First-principles data

We ran GLLB-SC on YGaAl2O6 (R32) (+3% equibiaxial strain in (0001)) and found that its computed smallest direct gap is 4.310 eV.
We ran GGA-PBEsol on LiGaMo2O8 (P-1) (-1.2% biaxial strain in the (010) plane) and found that its mean electron mass is 3.73 electron masses.
We ran GGA-PBEsol on Cs2OsBr6 (Fm-3m) and found that its density is 5.280 g/cm³, its mean distance to the nearest neighbour is 2.760 Å, its lattice constant a is 10.56 Å and its mean distance from the Cs site to its 12 nearest neighbours is 3.736 Å. Experimentally, it has a = 10.71 Å.
When Nb3TaC3Si (P3m1) (on the lattice of Nb3VC3Si) is calculated with DFT-LDA, the density of states within about 0.4 eV of the Fermi level is 0.421 states/eV per atom.
We ran GLLB-SC on Sc2Ge2Te5 (P-3m1) (-3.6% strain applied along the [0001] axis) and found that its computed smallest direct gap is 0.948 eV.
When TiInN2 (P4/mmm) is calculated with DFT-LDA, the density of states at the Fermi level is 0.421 states/eV per atom, the mean Fermi velocity is 4.484 10⁵ m/s, the shear modulus (Hill average) is 112.5 GPa, the Young's modulus (Hill average) is 290.8 GPa, the elastic constant C11 is 439.1 GPa and the elastic constant C12 is 143.7 GPa.
When K2ZrWO6 (P4/mmm) is calculated with r2SCAN meta-GGA, the lattice constant a is 4.034 Å, the lattice constant c is 8.187 Å, the density is 5.600 g/cm³, the mean distance to the nearest neighbour is 2.132 Å, the shortest distance from O to its first shell of neighbours is 1.862 Å and the longest distance from O to its first shell of neighbours is 2.017 Å.
We ran GGA-PBEsol on Ba3Pb2O7 (I4/mmm) and found that its mean electron mass is 0.32 electron masses.
We ran r2SCAN+D3(BJ) on Ga2SeS (P63mc) (-0.5% biaxial strain in the (0001) plane) and found that its hole mass (harmonic mean over directions) is 0.408 m_e, its energy relative to the unstrained cell is 0.607 meV/atom and its mean in-plane stress, positive in tension is -0.704 GPa.
When Ba2TiSnO6 (P4/mmm) is calculated with PET-OMAD-S (machine-learned potential), the volume is 13.3 Å³ per atom.
We ran GGA-PBEsol on CsCl-type LaHg (Pm-3m) and found that its volume is 28.3 Å³ per atom. Experiment gives it a volume of 28.25 Å³/atom (diffraction).
We ran GGA-PBEsol on TiWCO (R3m) and found that its volume is 10.4 Å³ per atom.
When a sheet of MoReS2Se2 (+4.5% uniaxial strain in its plane, at right angles to a shortest lattice vector, other dimensions held) is calculated with PBE+SOC, the density of states within about 0.2 eV of the Fermi level is 0.530 states/eV per atom.
When Bi3Sb (R3m) (+0.5% equibiaxial strain in (0001)) is calculated with DFT-LDA, the computed band gap is 0.00 eV.
When tolbachite (copper(II) chloride) (C2/m) is calculated with vdW-DF2, the net moment is 0.00 μB per atom.
When FeNi2O3 (P-3m1) is calculated with CHGNet 0.3.0 (machine-learned potential), the volume is 9.7 Å³ per atom.
When Pb3ZrTi2O9 (P4mm) (-1% equibiaxial strain in (001)) is calculated with SevenNet-l3i5 (machine-learned potential) (remark: doubtful: it relaxed to a cell whose proportions differ from the given one's by over 8%), the energy relative to the unstrained cell is 1.009 meV/atom and the mean in-plane stress, positive in tension is -1.111 GPa.
When GaAlBAs3 (P63mc) is calculated with PBE+D3(BJ), the density is 5.152 g/cm³, the mean distance to the nearest neighbour is 2.303 Å, the lattice constant a is 3.516 Å, the lattice constant c is 20.00 Å and the mean distance from the As site to its 3 nearest neighbours is 2.363 Å.
When GdMnInO4 (I4mm) is calculated with GGA-PBEsol, the energy of formation is -2.09 eV per atom.
We ran DFT-LDA on CoPdNi2 (R3m) and found that its density of states within about 0.2 eV of the Fermi level is 1.245 states/eV per atom, its mean Fermi velocity is 2.870 10⁵ m/s, its spin polarisation near the Fermi level is -69.30 % and its largest spin moment on one atom is 1.677 μB.
When strontium stannate (P4/mbm) (-0.75% equibiaxial strain in (001)) is calculated with GGA-PBE, the mean electron mass is 0.27 electron masses.
We ran SevenNet-0 (machine-learned potential) on PtNiSi2 (Pmn21) and found that its volume is 13.8 Å³ per atom.
We ran mBJ+SOC on ordered Sn0.25Si0.75C (P-43m) and found that its computed smallest direct gap is 2.389 eV.
When TaSbO5 (Pmmm) is calculated with GGA-PBE, the energy of formation is -1.82 eV per atom.